When Lu₂O₅Ti (C2/c) is calculated with GGA-PBEsol, the elastic Debye temperature is 405.2 K.

We ran GFN1-xTB (tight binding) on B₂NP (P3m1) (+1% biaxial strain in the (10-10) plane) and found that its volume is 9.1 Å³ per atom.

When Ag₄Bi₂Ca (R3̄m) is calculated with HSE, the density of states within about 0.2 eV of the Fermi level is 0.128 states/eV per atom.

When AsAuBaCa (F4̄3m) is calculated with PET-OMAD-S (machine-learned potential) (remark: without LO-TO splitting), the highest zone-center phonon is 134 cm⁻¹.

We ran SevenNet-0 (machine-learned potential) on LiSrCuF6 (P312) and found that its lowest optical phonon at the zone centre (negative if imaginary) is 83.30 cm⁻¹.

When FeHf₂Mn₃ (R3̄m) (+2% uniaxial strain along [0001]) is calculated with HSEsol, the theoretical band gap is 0.00 eV.

We ran GGA-PBEsol on ordered BeZn₁.₅Cd₀.₅SeTe₂ (C2) (+2% uniaxial strain along [100], other dimensions held) and found that its theoretical band gap is 1.22 eV.

When scheelite-type scandium vanadate (+1.5% biaxial strain in the (001) plane) is calculated with HSE, the theoretical smallest direct gap is 4.081 eV, the energy relative to the unstrained cell is 4.808 meV/atom and the mean in-plane stress, positive in tension is 4.760 GPa. In the lab, unstrained ScVO4 (I41/amd) shows an optical gap of 3.49 eV (77 K, lowest band of the luminescence excitation spectrum).

We ran r²SCAN on AgBaN₂ (P4/mmm) and found that its resistivity times mean free path, ρλ (in the basal plane) is 10.08 10⁻¹⁶ Ω m² and its resistivity times mean free path, ρλ (along c) is 17.97 10⁻¹⁶ Ω m².

We ran r²SCAN+D3(BJ)-ATM on Al₂BaSe₆Si (P1) and found that its mean electronic relative permittivity is 5.450 and its long-wavelength refractive index (mean over directions) is 2.335.

We ran MACE-MPA-0+D3(BJ) (machine-learned potential) on Al₄CO₃S (Cmc2₁) and found that its formation energy is -2.06 eV per atom.

We ran r²SCAN on BiGaS3 (P21/m) and found that its lowest optical phonon at the zone centre (negative if imaginary) is 37.87 cm⁻¹, its mean lattice thermal conductivity at 300 K is 3.138 W/(m K) and its mean lattice thermal conductivity at 300 K with a single isotope of each element is 3.150 W/(m K).